DFT results

Sn2TaTe6 in P-3m1 / DFT-LDA (remark: doubtful: it includes the strain energy of another functional's geometry) / formation energy: -0.1 eV atom⁻¹
Sn3C2Ge in P63mc / DFT-LDA / mean atomic volume: 19 Å^3/atom
AlCo8Ta3 in R3m / GGA-PBE / mean atomic volume: 12 Å^3/atom
CaZrO2Se in P4/mmm / GGA-PBE / formation energy: -2.5 eV atom⁻¹
Ge2STe in Cm, -2.4% axial strain in the [100] direction / GGA-PBE / elastic strain energy: 1.283 meV/atom / applied uniaxial stress (σ > 0 for tension): -0.712 GPa
Nb2LiNaO6 in R3, +3.6% biaxial (0001) strain at constant perpendicular cell length / HSE06@PBE / calculated bandgap energy: 4.9 eV
BiPb2ScO6 in Amm2 / r2SCAN meta-GGA / mean atomic volume: 15 Å^3/atom
W3Ta2N5 in Cm, -1.5% (010) biaxial strain / r2SCAN meta-GGA / maximum distance from Ta to its first-shell neighbors: 2.201 Å / out-of-plane strain ε⊥ for the (010) orientation: 1.046 %
Fe2Co3PtNi2 in Pmmm / DFT-LDA / magnetization M: 1.4 Bohr magnetons per atom
TiZrBa2O6 in Fm-3m / DFT-LDA / lattice parameter a: 8.084 Å / calculated density: 6.410 g/cm^3 / average nearest-neighbor distance: 2.152 Å / shortest Zr–neighbor distance in the first coordination shell: 2.081 Å / maximum distance from Zr to its first-shell neighbors: 2.081 Å
In2TeSe in Cm, +3.38% shear strain between [001] and [010] / rev-vdW-DF2 / elastic strain energy: 2.202 meV/atom / σ_shear: 0.631 GPa
In8P7As in Fmm2, +1% (001) biaxial strain / GGA-PBEsol / lattice parameter a: 8.437 Å / b-axis lattice constant: 16.87 Å / cell length c: 11.68 Å / calculated density: 4.835 g/cm^3 / average nearest-neighbor distance: 2.557 Å / shortest In–neighbor distance in the first coordination shell: 2.551 Å
tetragonal rutile vanadium dioxide / PET-OMat-S (machine-learned potential) (remark: doubtful: it relaxed to a cell whose proportions differ from the given one's by over 8%) / elastic tensor component C44: 116.5 GPa / VRH Poisson's ratio: 0.286
BiSb5Te9, sheet, +0.5% uniaxial strain along a shortest lattice vector / GGA-PBE / calculated lowest direct bandgap: 0.899 eV
roquesite (copper indium sulfide) / PBEsol0 / calculated bandgap energy: 1.7 eV; vs observed: band gap 1.5 eV (chalcopyrite, 298 K)
AlSc5N6 in P2/m / GGA-PBEsol / shortest N–neighbor distance in the first coordination shell: 2.135 Å / maximum distance from N to its first-shell neighbors: 2.251 Å
anti-NiAs-type niobium nitride / GGA-PBEsol (remark: doubtful) / Fermi-surface average of vF: 4.791 10⁵ m/s
Zn5PbS3Se3 in P3m1 / GGA-PBE / hole eff. mass (directional harmonic avg.): 0.476 mₑ
ZrSnS4, sheet, +0.5% biaxial strain in its plane / GGA-PBE / average nearest-neighbor distance: 2.578 Å / thickness between the outermost atoms: 2.918 Å / shortest S–neighbor distance in the first coordination shell: 2.572 Å / maximum distance from S to its first-shell neighbors: 2.655 Å
KNbO3 in Pm-3m, +1.5% biaxial strain in the (001) plane / GGA-PBE / mean atomic volume: 13 Å^3/atom; vs observed: unstrained KNbO3 (P4mm): volume 12.98 Å³/atom (diffraction)
Mn2NCl in P-4m2 / PW91 / calculated bandgap energy: 0.0 eV
perovskite potassium nickel trifluoride, +3% (001) biaxial strain / SevenNet-l3i5 (machine-learned potential) / mean atomic volume: 14 Å^3/atom
C2Si3 in Cm / GGA-PBEsol / mean distance between the carbon site and the 4 closest atoms: 1.870 Å
beta-cristobalite-type germania in I-42d / GGA-PBE / mean atomic volume: 16 Å^3/atom; vs observed: GeO2 (P42/mnm): volume 9.20 Å³/atom (diffraction)